Simulation summary

Compound  Space group  System  measured  Method  Result
CsMgTlCl6  P312  -  -  DFT-HSE06  theoretical largest gap near E_F 3.763 eV; theoretical energy separation between the highest filled and lowest empty states 3.763 eV
Mg3V2O8  Cmce, no. 64  -  optical gap 3.85 eV (fundamental absorption boundary, optical absorption)  WC  theoretical largest gap near E_F 3.426 eV; theoretical energy separation between the highest filled and lowest empty states 3.426 eV
BiTaO4  P-1  -  band gap 3.06 eV (powder, UV-vis diffuse reflectance)  DSH  theoretical largest gap near E_F 4.909 eV; theoretical energy separation between the highest filled and lowest empty states 4.909 eV
ordered ZnS0.25Se0.75  P3m1, no. 156  -  -  DFT-HSE06  theoretical largest gap near E_F 2.448 eV; theoretical energy separation between the highest filled and lowest empty states 2.448 eV
M-YTaO4  C2/c, no. 15  Sn-on-Ta substitution (Sn_Ta), 1/4 substitution  undoped YTaO4 (C2/c): optical gap 5.0 eV (single crystal, absorption edge from Tauc plots of polarized transmittance)  DFT-r2SCAN  theoretical largest gap near E_F 4.393 eV; theoretical energy separation between the highest filled and lowest empty states 0.000 eV
Cs3As2Cl9  P-3m1, no. 164  neutral Cs monovacancy (V_Cs) (site 1 of 2), periodic cell with 28 atoms  -  DFT-HSE06  theoretical largest gap near E_F 2.890 eV; theoretical energy separation between the highest filled and lowest empty states 0.000 eV
chalcopyrite ZnSiAs2  -  Te-on-Si substitution (Te_Si), 1/10 substitution  undoped ZnSiAs2 (chalcopyrite, I-42d): band gap 1.7 eV (300 K, direct)  TASK  theoretical largest gap near E_F 0.816 eV; theoretical energy separation between the highest filled and lowest empty states 0.816 eV
La3ScO6  Amm2, no. 38  neutral Sc antisite on the La site (Sc_La) (site 2 of 2), periodic cell with 30 atoms  -  HISS  theoretical largest gap near E_F 5.527 eV; theoretical energy separation between the highest filled and lowest empty states 5.527 eV
Pb3SnSeTe3  P4mm, no. 99  -  -  vdW-DF  theoretical largest gap near E_F 0.240 eV; theoretical energy separation between the highest filled and lowest empty states 0.240 eV
BeZn3Se4  R3m, no. 160  -  -  DFT-HSE06  theoretical largest gap near E_F 2.857 eV; theoretical energy separation between the highest filled and lowest empty states 2.857 eV
LiCuIn2Se4  I-42m  -  LiCuIn2Se4 (alloy, I-42d): band gap 1.5 eV  DFT-PBEsol  theoretical largest gap near E_F 0.281 eV; theoretical energy separation between the highest filled and lowest empty states 0.281 eV
CaZrGeO5  P-1, no. 2  Lu-on-Zr substitution (Lu_Zr) (site 2 of 2), 1/4 substitution  -  DFT-HSE06  theoretical largest gap near E_F 4.440 eV; theoretical energy separation between the highest filled and lowest empty states 0.222 eV; total magnetization of the cell 1 Bohr magnetons; largest single-site spin moment (m_max) 0.421 Bohr magnetons
tetragonal BaTiO3  P4mm  Rb substituting for Ba, 1 in 8  undoped BaTiO3 (P4mm): band gap 3.4 eV  DFT-r2SCAN  theoretical largest gap near E_F 2.359 eV; theoretical energy separation between the highest filled and lowest empty states 0.000 eV
MgZnGa4O8  R3m, no. 160  neutral Zn antisite on the Mg site (Zn_Mg), periodic cell with 56 atoms  undoped Zn0.5Mg0.5Ga2O4 (alloy, spinel, Fd-3m): optical gap 4.75 eV (single crystal, optical absorption)  DFT-PBEsol  theoretical largest gap near E_F 1.742 eV; theoretical energy separation between the highest filled and lowest empty states 1.742 eV
LiCuGa2Se4  I-42m, no. 121  Te-on-Se substitution (Te_Se), dopant: Te, 5%  -  DFT-HSE06  theoretical largest gap near E_F 1.505 eV; theoretical energy separation between the highest filled and lowest empty states 1.505 eV
LiTaO3  Cmcm, no. 63  Mo-on-Ta substitution (Mo_Ta), 1/6 substitution  undoped LiTaO3 (R3c): band gap 4.7 eV  WC  theoretical largest gap near E_F 2.236 eV; theoretical energy separation between the highest filled and lowest empty states 1.033 eV